1. cadmium selenide (space group P4/nmm): r2SCAN+rVV10 net magnetization 0.0 μB/atom
2. KZrS₂ (space group R-3m): r2SCAN+rVV10 E_f -1.8 eV atom⁻¹
3. Ni₄Al (space group P4/mmm): r2SCAN+rVV10 net magnetization 0.3 μB/atom
4. Li₃Nd₃Mo₂O₁₂ (space group Ia-3d): r²SCAN V/N 12 Å^3/atom
5. Cu3PSe4 (space group I-42m): r2SCAN+rVV10 V/N 20 Å^3/atom [experiment: Cu3PSe4 (Pmn21): volume = 20.45 Å³/atom (diffraction)]
6. NiRh₂ (space group Immm), (013) surface plane: r²SCAN E_vac − EF 5.0 eV
7. Y₂Sc₂O (space group P4/mmm), (111) surface plane: r2SCAN+rVV10 E_vac − EF 3.7 eV
8. Zr2N2S (space group P63/mmc): r²SCAN mass per unit volume 5.52 g/cm³, decomposition energy ΔEd (compound minus competing phases) -181 meV/atom, cohesive energy (E_coh) 6.75 eV atom⁻¹
9. La₅Si₃ (space group I4/mcm): r²SCAN net magnetization 0.1 μB/atom
10. Pb₈Ti₇SiO₂₄ (space group Pm-3m): HSE theoretical bandgap energy 2.6 eV
11. CaAg6Ga2 (space group P4/mmm): r²SCAN shear modulus 25 GPa, Young's modulus 69 GPa
12. La₃Pt₂ (space group R-3), (0001) surface plane: r²SCAN E_surf 0.8 J/m²